Simulation summary

1. CaC2 [P-1]: LDA volume 14.8 Å³ per atom; vs measured: volume = 16.32 Å³/atom (diffraction)